First-principles data

When hcp titanium is calculated with DFT-LDA, the electronic density of states near the Fermi level (within about 0.2 eV) is 1.067 states/eV per atom.

When AlInSc5N7 (space group Cm, No. 8) (biaxial ε∥ = -2.4%, (001) plane) is calculated with r²SCAN, the hole eff. mass (directional harmonic avg.) is 0.572 mₑ and the mean in-plane stress σ∥ (positive = tensile) is -12.50 GPa.

When Ni8Ge3Si5 (space group Cm, No. 8) is calculated with GGA-PBEsol, the electronic density of states near the Fermi level (within about 0.4 eV) is 0.286 states/eV per atom.

We ran GGA-PBE on gamma-CuBr (space group F-43m) and found that its unit-cell edge length a is 5.724 Å, its density is 5.081 g/cm^3, its average distance from each atom to its closest neighbor is 2.478 Å, its shortest Cu–X distance (X in the first shell) is 2.478 Å and its longest center-to-vertex distance in the Cu coordination polyhedron is 2.478 Å. Experiment gives CuBr (F-43m) a = 5.691 Å (diffraction) and a density of 5.137 g/cm³ (γ, 289 K, pycnometry).

When TiN (titanium mononitride) (space group P6_3/mmc, No. 194) (at the lattice parameters of ZrN) is calculated with DFT-LDA (remark: doubtful), the ⟨vF⟩ is 2.876 10⁵ m/s.

We ran GGA-PBEsol on NiPtSi2 (space group Pmn2_1, No. 31) (uniaxially strained by +1.2% along [100]) and found that its electronic density of states near the Fermi level (within about 0.2 eV) is 0.263 states/eV per atom, its E(ε) − E(0) is 0.819 meV atom⁻¹ and its longitudinal stress in uniaxial tension (+) or compression (−) is 1.803 GPa.

When Hg2SeS (space group P-4m2, No. 115) (biaxial ε∥ = -1.2%, (100) plane) is calculated with GGA-PBE (remark: without LO-TO splitting), the highest-frequency Γ mode without LO–TO splitting is 214 1/cm.

We ran GGA-PBEsol on Cd2SeTe (space group P-4m2, No. 115) and found that its unit-cell edge length a is 4.458 Å, its unit-cell parameter c is 6.268 Å, its density is 5.750 g/cm^3, its average distance from each atom to its closest neighbor is 2.695 Å, its shortest Se–X distance (X in the first shell) is 2.664 Å and its longest center-to-vertex distance in the Se coordination polyhedron is 2.664 Å.

We ran HSE06@PBE on CdPbSeTe (space group R3m, No. 160) (at the lattice parameters of PbHgSeTe) and found that its computed minimum direct band gap is 1.390 eV.

We ran MACE-MPA-0 (machine-learned potential) on wurtzite aluminum nitride and found that its polycrystalline shear modulus in the Voigt-Reuss-Hill approximation is 107.5 GPa, its Young's modulus E in the Hill approximation is 267.8 GPa, its c11 is 360.6 GPa, its c12 is 132.9 GPa, its c13 is 90.21 GPa and its c33 is 262.6 GPa. As measured, AlN (P63mc) has a shear modulus of 131 GPa (ceramic, average over several tests, plate impact tests), a Young's modulus of 308 GPa (ceramic, 298 K, dense), a C11 of 410.5 GPa (single crystal, 300 K), a C12 of 149 GPa (wurtzite, 298 K), a C13 of 99 GPa and a C33 of 395 GPa (hexagonal, single crystal, 298 K).

When Ti2PbSrO6 (space group P4/mmm, No. 123) (+1.5% biaxial strain in (001), no Poisson relaxation) is calculated with r²SCAN (remark: doubtful: the result may have an error that comes from the set-up or the analysis), the average electron effective mass is 0.69 mₑ.

When GaInPAs (space group P3m1, No. 156) (biaxial ε∥ = -1.6%, (0001) plane) is calculated with GGA-PBEsol, the out-of-plane strain normal to (0001) is 0.772 %.